First-principles data

formula	symmetry	system	observed	functional	computed band gap [eV]
Ta<sub>2</sub>SiP	P4mm, no. 99	in the unit cell of W<sub>2</sub>SiP	-	HSE12s	0.00
Si<sub>4</sub>C<sub>3</sub>Ge	Pmm2, no. 25	biaxial ε<sub>∥</sub> = +1%, (001) plane	-	r²SCAN+SOC	0.00
In<sub>2</sub>CuLiTe<sub>4</sub>	I-42m, no. 121	-	-	r²SCAN	0.67
AgZn<sub>3</sub>	P-6m2, no. 187	-	Ag0.25Zn0.75 (alloy, P63/mmc): band gap 0 eV (a metal, no gap)	HSE06	0.00
Li<sub>2</sub>SiSe<sub>3</sub>	Cc, no. 9	in the unit cell of Li<sub>2</sub>SiS<sub>3</sub>	-	LDA	2.14
ordered Ga<sub>0.25</sub>Sc<sub>0.75</sub>N	C2/m, no. 12	-	-	DD-r²SCANH	1.72
ordered Ba<sub>0.5</sub>Sr<sub>0.5</sub>O<sub>2</sub>	Cmmm, no. 65	-	-	PBEsol	2.40
ordered PtSe<sub>1.2</sub>Te<sub>0.8</sub>	P3m1, no. 156	uniaxial strain ∥ [11-20]: +2.25%, transverse dimensions constant	-	vdW-DF3-opt2	0.00
Cu<sub>2</sub>Nb<sub>3</sub>	I4/mmm, no. 139	under 4 GPa	-	r²SCAN+rVV10	0.00
ordered In<sub>0.5</sub>Al<sub>0.5</sub>P	P3m1, no. 156	-	In0.5Al0.5P (alloy, F-43m): smallest direct gap 2.61 eV (film, 6e+17 carriers per cm³, p-type cladding layer in laser structure, photoreflectance)	r²SCAN	1.79
Sn<sub>3</sub>Pb<sub>7</sub>	C2/m, no. 12	biaxial ε<sub>∥</sub> = -1%, (001) plane	-	HSE06	0.00
Ta2Fe	P-3m1	at 2.5 GPa	-	HSE06	0.00
Ga<sub>3</sub>InBa	I-4m2, no. 119	(001) in-plane biaxial strain of +3%, no out-of-plane cell relaxation	-	HSE06	0.00
Sr2MnPbTe4	P2/m	-	-	r²SCAN	1.75
SnPb<sub>2</sub>Mg<sub>2</sub>S<sub>5</sub>	R3m, no. 160	under 2 GPa	-	r²SCANh	0.76
CuRuTi<sub>4</sub>	P4/mmm, no. 123	-	-	HSE06	0.00
HfTiWN3	I4mm	-	-	HSE06	0.00
tetragonal SnSrO<sub>3</sub>	-	-	SnSrO3 (Pnma): band gap 4.0 eV (approximate value)	DD-PBE0	4.24
vacancy-ordered double perovskite Cs<sub>2</sub>TeI<sub>6</sub>	-	-	band gap 1.5 eV (powder, 300 K, UV-vis absorption)	DD-r²SCANH	2.59
TiSiO<sub>4</sub>	I-4, no. 82	-	-	rMS-RPBEl	4.34
Sn<sub>2</sub>PbZnP<sub>3</sub>Sb	P1, no. 1	-	-	r²SCAN	0.19
cubic BaF<sub>2</sub>	Fm-3m, no. 225	biaxial ε<sub>∥</sub> = +0.8%, (110) plane	unstrained BaF2 (fluorite, Fm-3m): band gap 10.59 eV (low temperature)	DD-PBE0	11.36
Rh<sub>3</sub>La<sub>2</sub>Ge	R-3m, no. 166	-	-	vdW-DF2	0.00
GaInSSe<sub>2</sub>	Cc, no. 9	biaxial ε<sub>∥</sub> = -1%, (010) plane	-	HSE06	2.11
NiRuMo<sub>2</sub>	Pmmm, no. 47	-	-	TM	0.00
Zn6S4SeTe	P3m1	-	-	LC-ωPBE	5.89
CuAgNa<sub>2</sub>Se<sub>2</sub>	P-6m2, no. 187	-	-	HSE06	0.64
Sr2CdO3	I4/mmm	at 16 GPa	-	LDA	1.93
Li<sub>2</sub>CsCl<sub>3</sub>	Immm, no. 71	-	-	evGW0@r²SCAN	8.41
AlAs	Pa-3	-	AlAs (F-43m): band gap 2.17 eV (298 K)	PBEsol	0.35
BiSrSe<sub>3</sub>	C2/m, no. 12	-	-	r²SCAN	1.42
ordered GaAs<sub>0.25</sub>Sb<sub>0.75</sub>	P3m1, no. 156	in the unit cell of In<sub>4</sub>AsSb<sub>3</sub>	unstrained GaAs0.25Sb0.75 (alloy, F-43m): band gap 0.68 eV (polycrystal, 300 K, optical)	LAK	0.00